* Ca6SeS5 [C2/m]: HSE lattice thermal conductivity in its best direction at 300 K by the Boltzmann equation in HSE06 10.00 W/(m K)
* ZrCuSiAs-type LaZnAsO [P4/nmm]: HSE lattice thermal conductivity in its best direction at 300 K by the Boltzmann equation in HSE06 7.82 W/(m K)
* beta-Er2Si2O7, temperature: 300: HSE lattice thermal conductivity in its best direction at 300 K by the Boltzmann equation in HSE06 11.58 W/(m K), mean lattice thermal conductivity with one isotope of each element at 300 K by the Boltzmann equation in HSE06 9.44 W/(m K), share of the heat-carrying phonons' scattering that is by four-phonon collisions at 300 K by the Boltzmann equation in HSE06 9.9 %, free path beyond which half of the heat is carried at 300 K by the Boltzmann equation in HSE06 68.0 nm, lattice thermal conductivity along a at 300 K by the Boltzmann equation in HSE06 11.26 W/(m K), lattice thermal conductivity along b at 300 K by the Boltzmann equation in HSE06 7.28 W/(m K) [experimental value: thermal conductivity = 4.6 W/(m K) (polycrystal, 295 K, steady-state thermoreflectance)]
* Y5CuS4 [I4/m], temperature: 300: HSE (remark: without scattering by electrons; metallic, and in good metals electrons carry most of the heat; the lattice part leaves out scattering by electrons, so may be too high) lattice thermal conductivity in its best direction at 300 K by the Boltzmann equation in HSE06 24.89 W/(m K), mean lattice thermal conductivity with one isotope of each element at 300 K by the Boltzmann equation in HSE06 23.21 W/(m K), lattice thermal conductivity along a at 300 K by the Boltzmann equation in HSE06 21.92 W/(m K), lattice thermal conductivity along b at 300 K by the Boltzmann equation in HSE06 21.92 W/(m K), lattice thermal conductivity along c at 300 K by the Boltzmann equation in HSE06 24.89 W/(m K)
* NaTa3O8 [Ibam]: HSE lattice thermal conductivity in its best direction at 300 K by the Boltzmann equation in HSE06 3.99 W/(m K)
* CdAs2 [I4_122], temperature: 300: HSE lattice thermal conductivity in its best direction at 300 K by the Boltzmann equation in HSE06 4.96 W/(m K), mean lattice thermal conductivity with one isotope of each element at 300 K by the Boltzmann equation in HSE06 3.49 W/(m K), share of the heat-carrying phonons' scattering that is by four-phonon collisions at 300 K by the Boltzmann equation in HSE06 10.0 %, free path beyond which half of the heat is carried at 300 K by the Boltzmann equation in HSE06 60.1 nm, lattice thermal conductivity along a at 300 K by the Boltzmann equation in HSE06 2.71 W/(m K), lattice thermal conductivity along b at 300 K by the Boltzmann equation in HSE06 2.71 W/(m K)
* La3NS3 [Pnma]: HSE lattice thermal conductivity in its best direction at 300 K by the Boltzmann equation in HSE06 3.46 W/(m K)
* chalcopyrite CuGaTe2 [I-42d], temperature: 300: HSE lattice thermal conductivity in its best direction at 300 K by the Boltzmann equation in HSE06 10.26 W/(m K), mean lattice thermal conductivity with one isotope of each element at 300 K by the Boltzmann equation in HSE06 10.09 W/(m K), share of the heat-carrying phonons' scattering that is by four-phonon collisions at 300 K by the Boltzmann equation in HSE06 15.0 %, free path beyond which half of the heat is carried at 300 K by the Boltzmann equation in HSE06 160.5 nm, lattice thermal conductivity along a at 300 K by the Boltzmann equation in HSE06 9.73 W/(m K), lattice thermal conductivity along b at 300 K by the Boltzmann equation in HSE06 9.73 W/(m K) [experimental value: thermal conductivity = 8 W/(m K) (polycrystal, 295 K, laser flash with Dulong-Petit heat capacity)]
* Gd3ZnAlS7 [P63], temperature: 300: HSE (remark: without scattering by spins) lattice thermal conductivity in its best direction at 300 K by the Boltzmann equation in HSE06 1.19 W/(m K), mean lattice thermal conductivity with one isotope of each element at 300 K by the Boltzmann equation in HSE06 0.87 W/(m K), lattice thermal conductivity along a at 300 K by the Boltzmann equation in HSE06 0.69 W/(m K), lattice thermal conductivity along b at 300 K by the Boltzmann equation in HSE06 0.69 W/(m K), lattice thermal conductivity along c at 300 K by the Boltzmann equation in HSE06 1.19 W/(m K)
* ilmenite-type MgSnO3 [R-3]: HSE lattice thermal conductivity in its best direction at 300 K by the Boltzmann equation in HSE06 13.22 W/(m K)
* AgAl5Se8 [P-42m]: HSE lattice thermal conductivity in its best direction at 300 K by the Boltzmann equation in HSE06 3.69 W/(m K)
* Ag2MgGeO4 [I-4]: HSE lattice thermal conductivity in its best direction at 300 K by the Boltzmann equation in HSE06 1.09 W/(m K), rise in the lattice thermal conductivity in HSE06 at 300 K with one isotope of each element 0.3 %
* rhombohedral BiFeO3 [R3c], temperature: 300: HSE (remark: without scattering by spins) lattice thermal conductivity in its best direction at 300 K by the Boltzmann equation in HSE06 3.54 W/(m K), mean lattice thermal conductivity with one isotope of each element at 300 K by the Boltzmann equation in HSE06 3.40 W/(m K), lattice thermal conductivity along a at 300 K by the Boltzmann equation in HSE06 3.54 W/(m K), lattice thermal conductivity along b at 300 K by the Boltzmann equation in HSE06 3.54 W/(m K), lattice thermal conductivity along c at 300 K by the Boltzmann equation in HSE06 3.13 W/(m K) [experimental value: thermal conductivity = 2.17 W/(m K) (295 K, optothermal Raman thermometry)]
* zircon-type DyAsO4: HSE lattice thermal conductivity in its best direction at 300 K by the Boltzmann equation in HSE06 11.98 W/(m K)
* AgAl5S8 [F-43m], temperature: 300: HSE lattice thermal conductivity in its best direction at 300 K by the Boltzmann equation in HSE06 3.23 W/(m K), mean lattice thermal conductivity with one isotope of each element at 300 K by the Boltzmann equation in HSE06 3.25 W/(m K), share of the heat-carrying phonons' scattering that is by four-phonon collisions at 300 K by the Boltzmann equation in HSE06 6.9 %, free path beyond which half of the heat is carried at 300 K by the Boltzmann equation in HSE06 24.5 nm, lattice thermal conductivity along a at 300 K by the Boltzmann equation in HSE06 3.23 W/(m K), lattice thermal conductivity along b at 300 K by the Boltzmann equation in HSE06 3.23 W/(m K)
* Ge5Te6 [P-31c], temperature: 300: HSE (remark: k-mesh untested) lattice thermal conductivity in its best direction at 300 K by the Boltzmann equation in HSE06 0.53 W/(m K), mean lattice thermal conductivity with one isotope of each element at 300 K by the Boltzmann equation in HSE06 0.51 W/(m K), lattice thermal conductivity along a at 300 K by the Boltzmann equation in HSE06 0.53 W/(m K), lattice thermal conductivity along b at 300 K by the Boltzmann equation in HSE06 0.53 W/(m K), lattice thermal conductivity along c at 300 K by the Boltzmann equation in HSE06 0.46 W/(m K)
* OsAl3 [P4_2/mnm]: HSE lattice thermal conductivity in its best direction at 300 K by the Boltzmann equation in HSE06 12.26 W/(m K)
* BaSrTa2O7 [Immm]: HSE lattice thermal conductivity in its best direction at 300 K by the Boltzmann equation in HSE06 5.67 W/(m K)
* LiAlTe2 [I-42d]: HSE lattice thermal conductivity in its best direction at 300 K by the Boltzmann equation in HSE06 8.74 W/(m K)
* CuHg2BSe4 [I-4], temperature: 300: HSE lattice thermal conductivity in its best direction at 300 K by the Boltzmann equation in HSE06 0.84 W/(m K), mean lattice thermal conductivity with one isotope of each element at 300 K by the Boltzmann equation in HSE06 0.85 W/(m K), share of the heat-carrying phonons' scattering that is by four-phonon collisions at 300 K by the Boltzmann equation in HSE06 22.7 %, free path beyond which half of the heat is carried at 300 K by the Boltzmann equation in HSE06 33.8 nm, lattice thermal conductivity along a at 300 K by the Boltzmann equation in HSE06 0.84 W/(m K), lattice thermal conductivity along b at 300 K by the Boltzmann equation in HSE06 0.84 W/(m K)
* FeAlO3 [R-3], temperature: 300: HSE (remark: without scattering by spins) lattice thermal conductivity in its best direction at 300 K by the Boltzmann equation in HSE06 15.75 W/(m K), mean lattice thermal conductivity with one isotope of each element at 300 K by the Boltzmann equation in HSE06 15.71 W/(m K), lattice thermal conductivity along a at 300 K by the Boltzmann equation in HSE06 15.62 W/(m K), lattice thermal conductivity along b at 300 K by the Boltzmann equation in HSE06 15.62 W/(m K), lattice thermal conductivity along c at 300 K by the Boltzmann equation in HSE06 15.75 W/(m K)
* CaMgSiO4 olivine, temperature: 300: HSE lattice thermal conductivity in its best direction at 300 K by the Boltzmann equation in HSE06 6.71 W/(m K), mean lattice thermal conductivity with one isotope of each element at 300 K by the Boltzmann equation in HSE06 6.04 W/(m K), share of the heat-carrying phonons' scattering that is by four-phonon collisions at 300 K by the Boltzmann equation in HSE06 6.4 %, free path beyond which half of the heat is carried at 300 K by the Boltzmann equation in HSE06 22.7 nm, lattice thermal conductivity along a at 300 K by the Boltzmann equation in HSE06 4.44 W/(m K), lattice thermal conductivity along b at 300 K by the Boltzmann equation in HSE06 6.71 W/(m K) [experimental value: thermal conductivity = 3.31 W/(m K) (polycrystal, 98.3% dense, 308 K, steady state on a machined disk)]
* LiGeBO4 [I-4]: HSE lattice thermal conductivity in its best direction at 300 K by the Boltzmann equation in HSE06 20.36 W/(m K)
* orthorhombic MgGeN2: HSE lattice thermal conductivity in its best direction at 300 K by the Boltzmann equation in HSE06 69.63 W/(m K), rise in the lattice thermal conductivity in HSE06 at 300 K with one isotope of each element 10.2 %